DFT results

Task: estimate the TASK result for a (010)-oriented surface of Hg₂CdSTe₂ [Cmc2₁, no. 36] (7.7 Å slab).
Answer: ionization potential 5.38 eV

Task: estimate the r2SCAN+D3(BJ)-ATM result for a (001)-oriented surface of CuCd₂P₂O₈ [P1̄, no. 2] (6.5 Å slab).
Answer: ionization potential 6.79 eV

Task: estimate the r2SCAN+D3(BJ) result for a sheet of Sr2SeBr2.
Answer: ionization potential 7.02 eV

Q: What does DFT-r2SCAN give for a (101̄0)-oriented surface of Zn₃S₂Te [P6₃mc, no. 186] (3.4 Å slab)?
A: The ionization potential is 4.99 eV.

Q: What does DFT-PBEsol give for a (010)-oriented surface of SnCa₂Te₃ [Immm, no. 71] (9.5 Å slab)?
A: The ionization potential is 4.48 eV.

Q: What does HISS give for a (110)-oriented surface of strontium hexafluorogermanate [Fm3̄m, no. 225] (5.9 Å slab)?
A: The ionization potential is 11.07 eV.

Task: estimate the BEEF-vdW result for the (001) surface of BaHfSe3 [Cmcm] (5.2 Å film).
Answer: ionization potential 4.96 eV

Q: What does DFT-PBEsol give for a (110)-oriented surface of PbZrO₄ [I4₁md, no. 109] (7.4 Å slab)?
A: The ionization potential is 7.58 eV.

Task: estimate the HSE06@PBE result for a sheet of SnO2 [P-3m1] (1 layer).
Answer: ionization potential 9.66 eV
When SnO2 (rutile, P42/mnm) is measured, the ionisation energy is 8.5 eV.

Task: estimate the HISS result for a (112̄0)-oriented surface of YNaSSe [R3m, no. 160] (6.0 Å slab).
Answer: ionization potential 5.30 eV

Q: What does DFT-HSE06 give for a (010) film of Ag2AlF5 (about 14 Å thick (on the ordered crystal's own axes), with Br for the outermost F)?
A: The ionization potential is 7.28 eV.

Q: What does sX-LDA give for a (101̄0)-oriented surface of BiSrNa [P6̄2m, no. 189] (21.6 Å slab)?
A: The ionization potential is 3.18 eV.

Task: estimate the DFT-HSE06 result for the (100) surface of Si2GeSn [Ama2] (12.1 Å film, hydrogen-capped).
Answer: ionization potential 4.72 eV

Q: What does DFT-PBEsol give for the (001) surface of Rb3Cd2Cl7 [I4/mmm] (13.1 Å film)?
A: The ionization potential is 5.98 eV.

Q: What does DFT-r2SCAN give for a (100)-oriented surface of ZnLiKTe₂ [I4̄m2, no. 119] (4.3 Å slab)?
A: The ionization potential is 4.76 eV.

Task: estimate the DFT-r2SCAN result for a (100)-oriented surface of Al₃B₂As₅ [I4̄m2, no. 119] (7.4 Å slab).
Answer: ionization potential 4.96 eV